Simulation summary

When cubic platinum silicide (space group F-43m) (under an applied pressure of 12 GPa) is calculated with PBE, the N(E) within ~0.2 eV of EF is 0.392 states/eV per atom, the average vF is 9.706 10⁵ m/s and the enthalpy with the Pnma phase taken as zero is 580.1 meV/atom.
We ran rev-vdW-DF2 on fluorite-type cobalt disilicide (ε_biax = +1.6% in the (001) plane, all other strains zero) and found that its N(E) within ~0.2 eV of EF is 0.369 states/eV per atom, its average vF is 7.054 10⁵ m/s, its strain energy per atom is 7.607 meV/atom and its average in-plane normal stress (+ tensile, − compressive) is 5.703 GPa.
When AuCuV2S4 (space group P-6m2) is calculated with AM05, the N(E) within ~0.2 eV of EF is 0.480 states/eV per atom.
We ran PBE on orthorhombic TaNb₃CN₃ (space group Pmm2) (ε_[001] = +1%, uniaxial) and found that its N(E) within ~0.2 eV of EF is 0.377 states/eV per atom, its strain energy per atom is 1.572 meV/atom and its tension-positive uniaxial stress is 4.391 GPa.
We ran r2SCAN on trigonal NbReS₃Te (space group P3m1) and found that its N(E) within ~0.2 eV of EF is 0.591 states/eV per atom.
When tetragonal ordered Mn₃In₀.₅Ga₀.₅C (space group P4/mmm) (ε_biax = +3% in the (001) plane, all other strains zero) is calculated with AM05, the N(E) within ~0.2 eV of EF is 0.976 states/eV per atom, the near-EF spin polarization is -32.76 % and the largest on-site spin moment is 2.620 μB.
When a sheet of FeTaSe4 (+1.2% uniaxial strain along a shortest lattice vector) is calculated with PBE, the N(E) within ~0.2 eV of EF is 0.287 states/eV per atom, the strain energy per atom is 1.236 meV/atom and the σ2D (uniaxial, tensile positive) is 1.012 N/m.
When Ti2NiZn (space group P4/mmm) is calculated with PBEsol, the N(E) within ~0.2 eV of EF is 1.225 states/eV per atom and the average vF is 2.093 10⁵ m/s.
We ran PBEsol on trigonal Mo₃Ru₆Co (space group P3m1) and found that its N(E) within ~0.2 eV of EF is 0.976 states/eV per atom, its near-EF spin polarization is -0.28 % and its largest on-site spin moment is 1.311 μB.
When monoclinic MnFe₃ (space group C2/m) is calculated with PBE, the N(E) within ~0.2 eV of EF is 1.616 states/eV per atom and the average vF is 2.923 10⁵ m/s.
We ran rev-vdW-DF2 on orthorhombic VIrSi₂ (space group Pmc2₁) and found that its N(E) within ~0.2 eV of EF is 0.490 states/eV per atom.
When hexagonal Mn₆IrPd (space group P-6m2) is calculated with PBE, the N(E) within ~0.2 eV of EF is 0.768 states/eV per atom.
We ran TPSS on orthorhombic ordered Hf₀.₅Zr₀.₅VSi₂ (space group Pmm2) and found that its N(E) within ~0.2 eV of EF is 0.481 states/eV per atom.
We ran RPBE+D3 on trigonal Ga₂S₂Se (space group P-3m1) (under an applied pressure of 1 GPa) and found that its N(E) within ~0.2 eV of EF is 0.408 states/eV per atom.
We ran rVV10 on tetragonal CuGeO₂ (space group P4/nmm) and found that its N(E) within ~0.2 eV of EF is 0.325 states/eV per atom, its Voigt–Reuss–Hill shear modulus is 17.99 GPa, its aggregate Young's modulus Y (VRH) is 47.81 GPa, its C11 is 143.1 GPa, its C12 is 84.67 GPa and its C13 is 25.05 GPa.
When cubic Ba₂CaOsO₆ (space group Fm-3m) (under an applied pressure of 6 GPa) is calculated with TPSS, the N(E) within ~0.2 eV of EF is 0.453 states/eV per atom, the near-EF spin polarization is 85.82 % and the largest on-site spin moment is 1.294 μB.
We ran PBEsol on orthorhombic SRO (space group Imma) and found that its N(E) within ~0.2 eV of EF is 0.496 states/eV per atom, its near-EF spin polarization is -21.66 % and its largest on-site spin moment is 0.942 μB. When SrRuO3 (Pnma) is measured, the ordered moment is 1.4 μB (for Ru, neutron powder diffraction).
When Rh3Ge (space group Pm-3m) (on the lattice of Pd3Ge) is calculated with LDA, the N(E) within ~0.2 eV of EF is 1.245 states/eV per atom and the average vF is 2.420 10⁵ m/s.
We ran PBE on trigonal CrNiSe₂ (space group P-3m1) (ε_[1-100] = -0.8%, uniaxial) and found that its N(E) within ~0.2 eV of EF is 0.579 states/eV per atom, its near-EF spin polarization is 52.11 % and its largest on-site spin moment is 2.755 μB.
We ran PBEsol on a sheet of MoReTe4 (+0.8% uniaxial strain along a shortest lattice vector) and found that its N(E) within ~0.2 eV of EF is 0.359 states/eV per atom, its strain energy per atom is 0.520 meV/atom and its σ2D (uniaxial, tensile positive) is 0.705 N/m.
When orthorhombic Ni₃Cu₃Sn₂ (space group Pmm2) (ε_biax = +3% in the (100) plane, all other strains zero) is calculated with PBEsol, the N(E) within ~0.2 eV of EF is 0.560 states/eV per atom, the strain energy per atom is 22.31 meV/atom and the average in-plane normal stress (+ tensile, − compressive) is 8.585 GPa.
We ran PBEsol on Pt3PdSi4 (space group Pm) (+1% biaxial strain in the (010) plane) and found that its N(E) within ~0.2 eV of EF is 0.243 states/eV per atom, its strain energy per atom is 2.018 meV/atom and its average in-plane normal stress (+ tensile, − compressive) is 2.257 GPa.
When tetragonal AlPd₆Au (space group P4/mmm) (at the lattice parameters of MgPd₆Au) is calculated with PBE, the N(E) within ~0.2 eV of EF is 0.944 states/eV per atom.
When dhcp aluminum (space group P6₃/mmc) is calculated with PW91, the N(E) within ~0.2 eV of EF is 0.418 states/eV per atom.
We ran optB88-vdW on rock-salt HgTe (space group Fm-3m) and found that its N(E) within ~0.2 eV of EF is 0.616 states/eV per atom, its average vF is 6.867 10⁵ m/s, its Voigt–Reuss–Hill shear modulus is 15.76 GPa, its aggregate Young's modulus Y (VRH) is 42.90 GPa, its E − EWZ is 20.99 meV/atom and its Poisson's ratio from the Hill-averaged bulk and shear moduli is 0.361. In the lab, HgTe (F-43m) shows a shear modulus of 14.7 GPa, a Young's modulus of 39.4 GPa (290 K, Hill average from single-crystal stiffnesses) and a Poisson's ratio of 0.35 (290 K, Hill average from single-crystal stiffnesses).
When a sheet of TaMoTe4 is calculated with PBEsol, the N(E) within ~0.2 eV of EF is 0.738 states/eV per atom.
When hexagonal SmGd (space group P6₃/mmc) is calculated with PBEsol, the N(E) within ~0.2 eV of EF is 4.779 states/eV per atom, the near-EF spin polarization is 53.53 % and the largest on-site spin moment is 7.375 μB.
We ran PBEsol on tetragonal GeAs₂S₂Te₂ (space group I-4m2) and found that its N(E) within ~0.2 eV of EF is 0.351 states/eV per atom.
We ran PBE on orthorhombic FeCoPtNi (space group Pmmm) ((001) in-plane biaxial strain of -0.75%) and found that its N(E) within ~0.2 eV of EF is 0.716 states/eV per atom, its average vF is 3.452 10⁵ m/s, its near-EF spin polarization is -54.07 %, its largest on-site spin moment is 2.950 μB, its strain energy per atom is 1.604 meV/atom and its average in-plane normal stress (+ tensile, − compressive) is -2.336 GPa.
When Ni4GeSi3 (space group R3) (-1.2% biaxial strain in the (0001) plane) is calculated with TPSS, the N(E) within ~0.2 eV of EF is 0.352 states/eV per atom.
When a sheet of TaS2 is calculated with r2SCAN+SOC, the N(E) within ~0.2 eV of EF is 0.529 states/eV per atom and the average in-plane Young's modulus of the sheet is 96.28 N/m.
When trigonal ordered ReSSe₀.₅Te₀.₅ (space group P3m1) is calculated with PBE+D3(BJ), the N(E) within ~0.2 eV of EF is 0.731 states/eV per atom, the near-EF spin polarization is 12.60 % and the largest on-site spin moment is 0.427 μB.